When orthorhombic SrCuScSeS2 (Cmcm, #63) is calculated with r²SCAN, the volume is 21.3 Å³ per atom.

We ran r²SCAN on monoclinic Na2Cd3Si3O10 (C2/c, #15) and found that its volume is 12.8 Å³ per atom. As measured, it has a volume of 12.68 Å³/atom (diffraction).

When rhombohedral SrPd12B6 (R-3m, #166) is calculated with r²SCAN, the volume is 13.6 Å³ per atom.

When Rb2HCl (R-3m) is calculated with r²SCAN+rVV10, the volume is 30.9 Å³ per atom.

We ran r²SCAN on tetragonal MnSi2 (I4/mmm, #139) and found that its volume is 11.6 Å³ per atom.

We ran r²SCAN+rVV10 on cubic La6FeBi2 (Fm-3m, #225) and found that its volume is 30.6 Å³ per atom.

When Y8CAs3Te3 (R-3m) is calculated with r²SCAN+rVV10, the volume is 27.2 Å³ per atom.

We ran r²SCAN+U+rVV10 on monoclinic KScCrBr6 (C2/c, #15) and found that its volume is 31.8 Å³ per atom.